| compound | space group | case | method | theoretical band gap [eV] | measured |
|---|---|---|---|---|---|
| tetragonal AgPt$_{5}$P | No. 123 | - | OFR2 | 0.00 | - |
| monoclinic TaLuS$_{4}$ | No. 15 | +1.5% axial strain in the [001] direction | rVV10 | 0.57 | - |
| orthorhombic ordered Sc$_{0.5}$In$_{0.5}$N | No. 25 | - | HISS | 3.12 | - |
| rhombohedral Al$_{7}$PAs$_{5}$Sb | No. 160 | lattice fixed to that of Ga$_{7}$PAs$_{5}$Sb | r²SCAN-L | 0.72 | - |
| orthorhombic In$_{2}$CaO$_{4}$ | No. 63 | - | evGW0@PBEsol | 3.13 | In2CaO4 (orthorhombic, Pnma): band gap 3.88 eV (powder, diffuse reflectance) |
| monoclinic AgCuB$_{2}$S$_{2}$Se$_{2}$ | No. 5 | biaxially strained by -0.8% in the (010) plane | HISS | 3.10 | - |
| trigonal BiMg$_{2}$CaAs | No. 156 | - | HSE12s | 1.16 | - |
| tetragonal CdKP | No. 129 | - | r²SCANh | 1.49 | - |
| tetragonal IrY$_{2}$Si$_{2}$ | No. 127 | - | LDA (VWN) | 0.00 | - |
| orthorhombic MoV$_{2}$O$_{8}$ | No. 35 | +1% axial strain in the [100] direction | r2SCAN meta-GGA | 1.22 | - |
| monoclinic BaSiP$_{2}$O$_{8}$ | No. 12 | uniaxially strained by -3% along [010], zero transverse strain | HSE06 hybrid DFT | 7.40 | - |
| orthorhombic Ga$_{2}$SeTe$_{2}$ | No. 44 | - | HSE06 hybrid DFT | 1.96 | Ga2SeTe2 (defect zincblende, vacancies without long-range order, F-43m): band gap 1.27 eV (optical transmission and reflectance) |